formula  symmetry  system  theory  remark  net magnetic moment [μB/atom]  measured
magnesium zinc oxide (MgZnO2)  -  (11-20) film, ~8 Å thick ({110} of the parent cubic lattice), outermost Mg replaced by Ni  DFT (PBEsol)  -  0.20  -
CaMnBi2  P4/nmm  (100) surface, 6.8 Å film  DFT (PBEsol)  not the ground state  0.60  -
RhCo4  Immm  -  DFT (PBEsol)  -  1.45  -
barium copper cobalt arsenide (BaCuCoAs2)  I-4m2  (100) surface plane, 4.1 Å thick film  PW91  -  0.05  -
CrSiTeS2  -  sheet  DFT (LDA)  not the ground state  0.60  -
K2ReICl5  I4mm  -  DFT (r2SCAN)  -  0.33  -
intermetallic RhCo2  P-3m1  -  RPBE  -  1.39  -
IrCoAl2  P4/mmm  -  DFT (PBEsol)  -  0.05  -
intermetallic Fe3Co3NiPd2  P31m  -  DFT (PBE)  -  1.58  -
Fe2Si (diiron silicide)  I4/mmm  -  DFT (r2SCAN)  -  1.11  -
intermetallic GdPtBi  F-43m  -  PW91+U  -  2.34  saturation moment per atom = 2.167 μB (single crystal, in a saturating field, 1.4 K, high-field magnetisation)
L12 Ni3Fe  Pm-3m  (111) surface, 8.2 Å film  DFT (PBE)  -  1.23  -